DFT-r2SCAN run on spinel CdCr2Se4 in Fd-3m, +1% uniaxial strain along [111] finished: largest spin moment on one atom = 3.186 μB
mBJ run on Al2SiO5 in Pnnm finished: electron effective mass = 0.48 m_e
Tersoff (force field) run on Ge3 Si5 in Pmm2, no. 25 (remark: without LO-TO splitting) finished: highest zone-center phonon = 519 cm-1
DFT-HSE06 run on Bi2RuFeO6 in R3, +1% biaxial strain in the (0001) plane (remark: doubtful) finished: calculated band gap = 0.0 eV
DFT-PBEsol run on β-trisilicon tetranitride, pressure: 4 GPa finished: volume = 10 Å³/atom [observed: Si3N4 (P63/m) at ambient pressure: volume 10.39 Å³/atom (200 K, diffraction)]
SevenNet-l3i5 (machine-learned potential) run on Mn6ZnGeC2 in P4/mmm finished: elastic constant C44 = 55.97 GPa
DFT-PBEsol run on Se1 Sn5 Te4 in I4/mmm, no. 139, at the lattice parameters of Pb5SeTe4 finished: mean distance to the nearest neighbour = 3.136 Å, mean distance from the Sn site to its 6 nearest neighbours = 3.191 Å
vdW-DF-cx run on HfNi2 in Fd-3m, on the lattice of HfZn2 finished: density of states within about 0.2 eV of the Fermi level = 0.667 states/eV per atom, largest spin moment on one atom = 0.000 μB